At the PET-OMAD-S (machine-learned potential) level, Li2CaPbCl6 in R3 (-1.5% uniaxial strain along [0001]) shows a mean atomic volume of 23 Å^3/atom.
At the MACE-MPA-0 (machine-learned potential) level, Bi2Si2O7 in Fd-3m shows a lowest zone-center optical phonon frequency (negative if imaginary) of -61.85 cm^-1.
Measurements on unstrained GaSe (P63/mmc) find a band gap of 2.0 eV. According to HSE06+D3, β-GaSe (uniaxial strain ∥ [0001]: +1%) has a calculated E_g of 2.0 eV.
At the GGA-PBEsol level, ZrCaO3 in P4/mbm shows a Debye temperature derived from elastic moduli of 636.4 K.
At the HSE06 hybrid DFT level, ScAgZnAl in F-43m (on the lattice of ScCuZnAl) shows a stiffness matrix element C44 of 88.16 GPa, a Voigt-Reuss-Hill Poisson ratio ν_VRH of 0.331, an aggregate compressional wave velocity V_P of 5.704 km s⁻¹, a polycrystalline transverse sound velocity of 2.867 km s⁻¹ and a Debye temperature derived from elastic moduli of 383.0 K.
At the r2SCAN meta-GGA level, Zr2La2O7 in C2/m (+3% biaxial strain parallel to (001)) shows a conduction-band effective mass of 0.55 m0.
According to rev-vdW-DF2, Sn3SiC6 in R3m has a density of states within about 0.2 eV of the Fermi energy of 0.256 states/eV per atom.
According to HSE06+BSE, AlAsSiS in P3m1 (-0.5% biaxial strain parallel to (0001)) has a reflectance at 589 nm of 26.64 % and a n at 589 nm of 3.134.
According to r2SCAN meta-GGA, Ni3PtZr2Si4 in P-4m2 has a formation energy of -0.9 eV/atom.
According to optB88-vdW, Ag8Ge in I4/mmm has a mean atomic volume of 18 Å^3/atom.
At the GGA-PBEsol level, LiAu6V in P4/mmm shows a crystallographic density D_x of 15.58 g/cm³, a ⟨d_NN⟩ of 2.856 Å, a unit-cell parameter a of 4.048 Å, a lattice constant c of 8.062 Å and an average distance from the Li site to its 12 nearest neighbors of 2.857 Å.
According to PET-OMat-S (machine-learned potential), HfCu2Te3 in Imm2 (remark: doubtful: the cell is unstable against strain in DFT) has an incompressibility of 49 GPa.
At the SevenNet-0 (machine-learned potential) level, Co8Rh3 in C2/m shows a G_H of 58.82 GPa, a VRH Young's modulus of 161.0 GPa, a Voigt-Reuss-Hill Poisson ratio ν_VRH of 0.369, an aggregate compressional wave velocity V_P of 5.311 km s⁻¹, a polycrystalline transverse sound velocity of 2.421 km s⁻¹ and a Debye temperature derived from elastic moduli of 357.5 K.
At the r2SCAN meta-GGA level, Mo2Nb2CN3 in P3m1 (at p = 4.5 GPa) shows a mean atomic volume of 10 Å^3/atom.
At the GGA-PBEsol level, SnInNi in F-43m shows a mean atomic volume of 19 Å^3/atom.
At the r2SCAN meta-GGA level, GaCo2La2 in R-3m shows a mean atomic volume of 26 Å^3/atom.
At the HSE06 hybrid DFT level, Lu2YLa3O9 in P3m1 (uniaxial strain ∥ [0001]: +1.5%) shows a calculated E_g of 5.3 eV.
At the DFT-LDA level, NiCo4Ru in P3m1 shows a formation energy of 0.1 eV/atom.
According to r2SCAN meta-GGA, CuNbO3 in P21/c has a strong-absorption onset (α = 10 μm⁻¹) of 1.577 eV, a reflectance at 589 nm of 33.36 %, a n at 589 nm of 3.043, a n at 193 nm of 2.046 and an Im(ñ) at 193 nm of 1.443.
At the mBJ level, Hg2Cd2S2SeTe in Amm2 shows a harmonic mean of the directional hole effective masses of 0.292 m0.
According to HLE17, LaBr3 in R-3 (remark: doubtful) has a harmonic mean of the directional hole effective masses of 5.176 m0.
Experimentally, Ne (solid, Fm-3m) has an electron mass of 0.5 m_e (from Wannier series of methyl iodide impurity, impurity absorption spectra). According to DFT-LDA, Ne in Fm-3m has a conduction-band effective mass of 0.72 m0.
According to optB88-vdW, TaNb4MoC3 in Cm (remark: doubtful: it includes the strain energy of another functional's geometry) has a formation energy of -0.5 eV/atom.
According to DFT-LDA, Lu4AsTe3 in Cmmm has a density of states within about 0.2 eV of the Fermi energy of 0.408 states/eV per atom.
At the SevenNet-0 (machine-learned potential) level, Pt4ScCa3 in P4/mmm shows a G_H of 17.49 GPa, a VRH Young's modulus of 48.53 GPa, a stiffness matrix element C11 of 80.67 GPa, a stiffness matrix element C12 of 66.07 GPa, a stiffness matrix element C13 of 64.33 GPa and a stiffness matrix element C33 of 96.41 GPa.
At the r2SCAN meta-GGA level, Ti2WV3C6 in P-3m1 (fixed Ta3WTi2C6 cell) shows a ⟨d_NN⟩ of 2.187 Å and an average distance from the V site to its 6 nearest neighbors of 2.180 Å.
At the PET-OMat-S (machine-learned potential) level, Nb4P5 in I4/m (+0.5% biaxial strain parallel to (001)) shows a mean atomic volume of 17 Å^3/atom.
According to SevenNet-l3i5 (machine-learned potential), Pb3P2Se6 in P-3 (+2% uniaxial strain along [1-100]) has an elastic strain energy of 0.738 meV/atom and a uniaxial stress (tension positive) of 0.402 GPa.
At the SCAN level, Pb5Be2S5Se2 in Cm shows a calculated smallest direct gap of 1.328 eV.
At the GGA-PBEsol level, PbZnCu2S4 in Ama2 (fixed Cu2ZnGeS4 cell) shows a density of states within about 0.4 eV of the Fermi energy of 0.273 states/eV per atom.
According to r2SCANh, W2Mo2SeTe7 in P3m1 (+2% uniaxial strain along [1-100]) has a calculated smallest direct gap of 0.916 eV.
According to optPBE-vdW, Ta2WTe3S3 in Cm has a mean atomic volume of 24 Å^3/atom.